GGA-PBEsol predicts that Ca2Cd2AlAs in P-6, hexagonal (-0.5% biaxial strain in the (0001) plane) has a density of states within about 0.4 eV of the Fermi level of 0.283 states/eV per atom, an energy relative to the unstrained cell of 0.369 meV/atom and a mean in-plane stress, positive in tension of -0.399 GPa.
GGA-PBEsol predicts that BaEuZr2O6 in P4/mmm, tetragonal has a volume of 14.4 Å³/atom.
GGA-PBE predicts that In3AsSb2 in I-4m2, tetragonal (remark: doubtful: it includes the strain energy of another functional's geometry) has an energy of formation of -0.15 eV/atom.
GGA-PBEsol gives HfTi3O8 in Cm (+2.4% biaxial strain in the (010) plane) a volume of 12.8 Å³/atom.
GGA-PBEsol gives FeSi-type RhGe a calculated band gap of 0.00 eV. In the lab, it shows a band gap of 0 eV (a metal, no gap).
GGA-PBE gives ordered Si0.5Ge0.5 in P-6m2, hexagonal (+1.6% uniaxial strain along [11-20], other dimensions held) an energy relative to the unstrained cell of 2.660 meV/atom and a uniaxial stress, positive in tension of 2.291 GPa.
r²SCAN gives wurtzite GaSb (-0.5% biaxial strain in the (0001) plane) an energy relative to the unstrained cell of 0.754 meV/atom and a mean in-plane stress, positive in tension of -0.678 GPa.
GGA-PBEsol gives Pb2ZrSnO6 in P4/mmm, tetragonal a mean electron mass of 0.27 m_e.
GGA-PBE predicts that MnHfO3 in R3c, rhombohedral (remark: doubtful) has a hole mass (harmonic mean over directions) of 6.364 m_e.
GGA-PBEsol gives Pt2Mo-type VNi2 in Immm, orthorhombic (+1.5% biaxial strain in the (010) plane, other dimensions held) a density of states within about 0.2 eV of the Fermi level of 0.891 states/eV per atom, a mean Fermi velocity of 3.336 10⁵ m/s, an energy relative to the unstrained cell of 7.152 meV/atom and a mean in-plane stress, positive in tension of 6.765 GPa.
LDA predicts that MgPb in P4/mmm (remark: doubtful) has a lowest optical phonon at the zone centre (negative if imaginary) of 155.9 cm⁻¹.
GGA-PBEsol gives IrCu5 in R-3m, rhombohedral an energy of formation of 0.43 eV/atom.
GGA-PBE gives Hf2Zr3MoN6 in Cm, monoclinic (-1.5% biaxial strain in the (100) plane) a volume of 11.4 Å³/atom.
MACE-MPA-0+D3(BJ) (machine-learned potential) predicts that Ga4Al4N7P in Cm, monoclinic (+1.2% biaxial strain in the (010) plane) has an energy relative to the unstrained cell of 3.269 meV/atom and a mean in-plane stress, positive in tension of 3.616 GPa.
r²SCAN predicts that BaSrV3O9 in Cc, monoclinic has a net moment of 0.07 μB/atom.
GGA-PBE gives Nb3WO8 in P2/m (at 5 GPa) a lattice constant a of 4.953 Å, a lattice constant b of 2.828 Å, a lattice constant c of 9.921 Å, a density of 7.058 g/cm³, a mean distance to the nearest neighbour of 1.996 Å and a shortest distance from O to its first shell of neighbours of 1.964 Å.